1. Fe2PtNi9 [P4/mmm]: GGA-PBE lattice parameter along the a axis 3.586 Å, lattice constant c 10.71 Å, density 10.06 g/cm³, mean nearest-neighbor separation 2.495 Å, average nearest-neighbor distance around Fe (CN = 12) 2.509 Å
2. Mg$_2$ZnO$_3$ [P$\bar{3}$m1, No. 164]: r²SCAN lattice parameter along the a axis 3.471 Å, lattice constant c 12.76 Å
3. ordered MoS$_{0.5}$SeTe$_{0.5}$ [P3m1, No. 156]: PBE+D3(BJ) lattice parameter along the a axis 3.295 Å, lattice constant c 12.77 Å
4. NaCl-type cadmium monosulfide, Mn at the Cd position (Mn$_{Cd}$), substitution level 1/16: LDA lattice parameter along the a axis 5.321 Å, avg. dopant–NN distance (6 neighbors) 2.550 Å, ΔV/V (per-atom volumes) -1.045 %
5. ordered GaAs$_{0.8}$Sb$_{0.2}$ [Cm, No. 8]: GGA-PBEsol lattice parameter along the a axis 7.046 Å, lattice constant c 16.81 Å
6. IrGa3 [P42/mnm]: GGA-PBEsol lattice parameter along the a axis 6.509 Å, lattice constant c 6.608 Å, density 9.522 g/cm³, mean nearest-neighbor separation 2.451 Å, average nearest-neighbor distance around Ir (CN = 8) 2.516 Å; vs experimental value: a = 6.465, c = 6.568 Å (powder XRD)
7. wurtzite tin monocarbide: GGA-PBE lattice parameter along the a axis 3.591 Å, lattice constant c 5.880 Å, density 6.610 g/cm³, mean nearest-neighbor separation 2.199 Å, average nearest-neighbor distance around Sn (CN = 4) 2.201 Å
8. MnCoB$_4$ [Pmm2, No. 25]: GGA-PBEsol lattice parameter along the a axis 2.809 Å, lattice parameter b 4.338 Å, lattice constant c 3.743 Å
9. ordered Al$_{0.75}$Ga$_{0.25}$N [P3m1, No. 156], Si at the Ga position (Si$_{Ga}$) (site 1 of 2), 16.7% Si substitution: GGA-PBE lattice parameter along the a axis 3.151 Å, lattice constant c 20.32 Å, avg. dopant–NN distance (4 neighbors) 1.781 Å, ΔV/V (per-atom volumes) 0.058 %
10. rock-salt indium mononitride: GGA-PBEsol lattice parameter along the a axis 4.653 Å, density 8.493 g/cm³, mean nearest-neighbor separation 2.327 Å, shortest nearest-neighbor distance 2.327 Å; vs experimental value: InN (hexagonal, P63mc): density 6.88 g/cm³ (298 K)
11. CsGaRe$_2$O$_6$ [P4/mmm, No. 123], Sb at the Re position (Sb$_{Re}$), substitution level 1/6: GGA-PBEsol lattice parameter along the a axis 6.006 Å, lattice constant c 3.835 Å, avg. dopant–NN distance (6 neighbors) 2.225 Å, ΔV/V (per-atom volumes) 4.699 %
12. BaAu$_2$O$_4$ [I4$_1$/a, No. 88]: GGA-PBE lattice parameter along the a axis 6.574 Å, lattice constant c 10.35 Å, density 8.843 g/cm³, mean nearest-neighbor separation 2.139 Å, average nearest-neighbor distance around Ba (CN = 8) 2.805 Å; vs experimental value: a = 6.43 Å (single crystal, single-crystal X-ray diffraction)
13. PdAu$_2$Ag [P2/m, No. 10], Mg at the Au position (Mg$_{Au}$) (next to 2 Ag, 6 Au and 4 Pd), 25% Mg substitution: GGA-PBEsol lattice parameter along the a axis 4.868 Å, lattice parameter b 2.860 Å, lattice constant c 4.868 Å, avg. dopant–NN distance (12 neighbors) 2.836 Å, ΔV/V (per-atom volumes) -0.533 %
14. WTaTe$_4$ [P$\bar{6}$m2, No. 187], Sb at the W position (Sb$_{W}$), substitution level 1/4: rev-vdW-DF2 lattice parameter along the a axis 3.696 Å, lattice constant c 13.71 Å, avg. dopant–NN distance (6 neighbors) 2.963 Å, ΔV/V (per-atom volumes) 3.124 %
15. CaBAs [C2/m, No. 12]: r²SCAN lattice parameter along the a axis 8.368 Å, lattice parameter b 3.610 Å, lattice constant c 9.052 Å, density 3.237 g/cm³, mean nearest-neighbor separation 2.255 Å, ∠(a, c) of the conventional cell 109.2 °
16. Sr$_3$ZrTi$_2$O$_9$ [P$\bar{3}$, No. 147], Bi at the Ti position (Bi$_{Ti}$), substitution level 1/6: GGA-PBEsol lattice parameter along the a axis 5.670 Å, lattice constant c 6.954 Å, avg. dopant–NN distance (6 neighbors) 2.170 Å, ΔV/V (per-atom volumes) 3.451 %